DFT results

| Crystal | Space group | Case | expt. | Method | Remark | Result |
|---|---|---|---|---|---|---|
| MnO | R-3m | -1.2% equibiaxial strain in (0001) | unstrained MnO (R-3m): ordered moment = 4.61 μB (for Mn, 2 K, neutron powder diffraction) | PBEsol | - | highest zone-centre vibration of the computed cell 437.2 cm⁻¹; largest spin moment on one atom 3.968 μB; energy relative to the unstrained cell 2.601 meV/atom |
| NbW2Al | I4_1/amd | - | - | PET-OMat-S (machine-learned potential) | - | highest zone-centre vibration of the computed cell 300.1 cm⁻¹; energy relative to the I4/mmm order -24.53 meV/atom |
| ErTl3 | Pm-3m | - | - | MACE-MPA-0 (machine-learned potential) | - | highest zone-centre vibration of the computed cell 95.67 cm⁻¹ |
| C2MgN2Se2 | P2_1/c | - | - | rVV10 | - | highest zone-centre vibration of the computed cell 2092 cm⁻¹ |
| Rb3TaSeTe3 | Cmc2_1 | Cm configuration, 40% heteroatomic pairs | - | PET-OMat-S (machine-learned potential) | - | highest zone-centre vibration of the computed cell 274.3 cm⁻¹ |
| Mn2IrO4 | Imma | Imma order with 62% unlike pairs | - | MACE-MPA-0 (machine-learned potential) | not the ground state; doubtful: it relaxed to a cell whose proportions differ from the given one's by over 8% | highest zone-centre vibration of the computed cell 541.8 cm⁻¹; energy relative to the Cmmm order 235.3 meV/atom |
| L12 LuGa3 | - | - | - | MACE-MPA-0 (machine-learned potential) | - | highest zone-centre vibration of the computed cell 172.7 cm⁻¹ |
| L12 YTl3 | - | - | - | MACE-MPA-0 (machine-learned potential) | - | highest zone-centre vibration of the computed cell 109.5 cm⁻¹ |
| Li3UO4 | P2/c | - | - | PBEsol | - | highest zone-centre vibration of the computed cell 680.1 cm⁻¹; largest spin moment on one atom 0.805 μB; energy relative to the I4/mmm order 54.93 meV/atom |
| Ag2VGaO4 | C2/m | - | - | MACE-MPA-0 (machine-learned potential) | - | highest zone-centre vibration of the computed cell 603.5 cm⁻¹ |
| Hg2MnPN4 | Fmm2 | - | - | MACE-MPA-0 (machine-learned potential) | doubtful: it relaxed to a cell whose proportions differ from the given one's by over 8% | highest zone-centre vibration of the computed cell 704.4 cm⁻¹ |
| SnGe3STeSe2 | Aem2 | - | - | PET-MAD-S 1.6 (machine-learned potential) | - | highest zone-centre vibration of the computed cell 249.8 cm⁻¹ |
| Ag2HgGeS2Te2 | Ama2 | - | - | PET-OMat-S (machine-learned potential) | - | highest zone-centre vibration of the computed cell 300.5 cm⁻¹; energy relative to the Fmm2 order 8.829 meV/atom |
| CaMgAg3AuIn2 | R3m | R3m configuration, 50% heteroatomic pairs | - | SevenNet-0 (machine-learned potential) | - | highest zone-centre vibration of the computed cell 208.8 cm⁻¹ |
| NaCuIn2Se4 | Ama2 | - | - | PBEsol | - | highest zone-centre vibration of the computed cell 253.6 cm⁻¹; energy relative to the I-42m order 51.99 meV/atom |
| Pd2AgCu3 | I4/mmm | I4/mmm order with 67% unlike pairs | - | EAM (force field) | - | highest zone-centre vibration of the computed cell 219.0 cm⁻¹ |
| Ag2MnGaSe4 | Aem2 | - | - | SevenNet-0 (machine-learned potential) | - | highest zone-centre vibration of the computed cell 229.6 cm⁻¹; energy relative to the I-4 order 11.77 meV/atom |
| Ti3MoCo2Si2Ge | Ima2 | - | - | MACE-MPA-0 (machine-learned potential) | - | highest zone-centre vibration of the computed cell 435.6 cm⁻¹; energy relative to the Pm order 0.458 meV/atom |
| Al5PAs3Sb | C222 | C2 configuration, 40% heteroatomic pairs | - | GFN1-xTB (tight binding) | - | highest zone-centre vibration of the computed cell 410.6 cm⁻¹ |
| MgZnC | P-43m | - | - | PET-OMat-S (machine-learned potential) | - | highest zone-centre vibration of the computed cell 456.5 cm⁻¹; energy relative to the F-43m order 68.36 meV/atom |
| PbCdSn2Se4 | P2 | - | - | PET-MAD-S 1.6 (machine-learned potential) | - | highest zone-centre vibration of the computed cell 152.3 cm⁻¹; energy relative to the I4/mmm order 1.760 meV/atom |
| Hf2ZrScNb4 | Cm | - | - | PET-OMAD-S (machine-learned potential) | - | highest zone-centre vibration of the computed cell 210.5 cm⁻¹; energy relative to the Cmm2 order with 0% unlike pairs 0.182 meV/atom |
| CsTlTcFCl5 | P4mm | - | - | SevenNet-l3i5 (machine-learned potential) | - | highest zone-centre vibration of the computed cell 538.0 cm⁻¹; energy relative to the Imm2 order -3.062 meV/atom |
| K2TeI2Br2 | Amm2 | - | - | PET-OMAD-S (machine-learned potential) | - | highest zone-centre vibration of the computed cell 172.7 cm⁻¹; energy relative to the Fmmm order 13.67 meV/atom |
| CaMgZn2Se4 | Imm2 | - | - | MACE-MPA-0 (machine-learned potential) | - | highest zone-centre vibration of the computed cell 283.8 cm⁻¹; energy relative to the Amm2 order -3.189 meV/atom |
| Au3TaSe4 | Imm2 | - | - | PET-OMat-S (machine-learned potential) | doubtful: it relaxed to a cell whose proportions differ from the given one's by over 8% | highest zone-centre vibration of the computed cell 284.3 cm⁻¹; energy relative to the P-43m order 92.72 meV/atom |
| PbVO2H | P4/mmm | - | - | SevenNet-l3i5 (machine-learned potential) | doubtful: it relaxed to a cell whose proportions differ from the given one's by over 8% | highest zone-centre vibration of the computed cell 892.5 cm⁻¹ |
| LiMoPO | Pmma | - | - | PET-OMat-S (machine-learned potential) | - | highest zone-centre vibration of the computed cell 581.4 cm⁻¹ |
| CrAu2Ni | I-4m2 | - | - | SevenNet-l3i5 (machine-learned potential) | - | highest zone-centre vibration of the computed cell 180.3 cm⁻¹ |